Formula, Space group, Case, Functional, Remark, Computed smallest direct gap [eV], experiment
GST124, No. 160, "free-standing 2D crystal, 1-layer", optB86b-vdW, -, 0.492, -
thorium cerium oxide (Th2CeO6), No. 71, "(001) face, 11.7 Å slab", r²SCAN, -, 1.982, -
ordered Mg0.5Zn0.5I2, No. 10, -, PBE+D3(BJ), -, 2.380, -
Hg2AsI, No. 160, "free-standing 2D crystal, 3-layer-thick film", WC, doubtful: the gap is so narrow that the bands may be crossed or inverted, 0.055, -
AlB3N3P, No. 8, -, HSE06@PBE, -, 1.869, -
hafnium platinum sulfide (HfPtS4), No. 10, -, HSE06@PBE, doubtful: the cell's symmetry or starting geometry may have kept it from a lower structure, 1.910, -
tetragonal perovskite strontium hafnate, -, "(100) face, 8.6 Å slab", PBEsol, -, 3.777, "SrHfO3 (Pnma): band gap 6.1 eV (film, spectroscopic ellipsometry)"
cubic scandium nitride, -, "(001) face, 6.8 Å slab", PBEsol, doubtful: the gap is so narrow that the bands may be crossed or inverted, 0.123, "bulk ScN (rock-salt, Fm-3m): smallest direct gap 2.1 eV"
GeSi7, Cmm2, "(010) surface, 4.7 Å film, hydrogen-capped", HSE06@PBE, -, 2.541, -
scandium indium oxide (ScInO3), No. 148, "(0001) face, 19.1 Å slab", PBEsol, -, 2.982, -
TiS3, P21/m, "sheet, 2 layers", HSE06, -, 1.121, bulk TiS3 (P21/m): band gap 1.07 eV (optical absorption)
magnesium zinc oxide (Mg2ZnO3), No. 164, "(10-10) face, 5.2 Å slab", HSE06, -, 2.719, -
monoclinic lithium sulfate, -, "(100) face, 8.1 Å slab", SCAN, -, 6.646, -
scandium indium nitride (Sc2InN3), No. 71, "(010) face, 9.2 Å slab", HSE06, -, 2.575, -
tin zinc selenide (SnZnSe2), No. 160, "free-standing 2D crystal, 2-layer-thick film", PBE0@PBE, -, 2.029, -
wurtzite boron phosphide, -, -, PBE+D3(BJ), -, 2.743, "BP (F-43m): smallest direct gap 4.25 eV (film, photo- and electroreflectance)"
boron nitride, No. 187, "free-standing 2D crystal, 3-layer-thick film", HSE06@PBE, -, 5.926, "BN (hexagonal (layered), P63/mmc): smallest direct gap 6.42 eV (film, 300 K, photocurrent excitation spectroscopy)"
ordered Ga0.75Al0.25N, No. 156, "(11-20) face, 7.9 Å slab", PBE0@PBE, -, 3.927, "Ga0.75Al0.25N (alloy, P63mc): band gap 3.95 eV (film, 106 nm, 300 K, spectroscopic ellipsometry)"
Sn2GeSe6, No. 12, "free-standing 2D crystal, 1-layer", HSE06, -, 0.999, -
KNaH2, -, "(110) film, about 10 Å thick ({100} on the underlying cubic axes), with Rb for the outermost K", LAK, -, 3.126, -
ordered Mg0.5Zn0.5O, No. 160, "(11-20) face, 4.9 Å slab", LDA, -, 2.077, "Mg0.5Zn0.5O (alloy, P63mc): band gap 4.5 eV (film)"
yttrium tantalate, No. 14, "(010) face, 7.4 Å slab", PBE, -, 3.618, bulk YTaO4 (C2/c): band gap 5.0 eV (transmittance)
Na2HF, No. 123, "(110) face, 4.7 Å slab", HSE06@PBE, -, 5.013, -
cinnabar HgTe, P3121, "(10-10) surface, 6.5 Å film", HSE06@PBE, -, 1.262, "bulk HgTe (zincblende, F-43m): band gap 0.0 eV (298 K, zero-gap, direct)"